Computed values

| Compound | Space group | System | Theory | Remark | Volume per atom [Å³ per atom] | expt. |
|---|---|---|---|---|---|---|
| U | Cmcm | - | PBEsol+SOC | - | 19.3 | volume = 20.58 Å³/atom (diffraction) |
| cubic Hf6InGaN | F-43m | - | PET-OMat-S (machine-learned potential) | - | 19.1 | - |
| rhombohedral Ru3AlCo3 | R3m | -1.2% uniaxial strain parallel to [0001] | PBEsol | not the ground state | 12.2 | - |
| trigonal SrCu2GeS4 | P3221 | - | HSE06 | - | 20.9 | SrCu2GeS4 (P32): volume = 20.81 Å³/atom (diffraction) |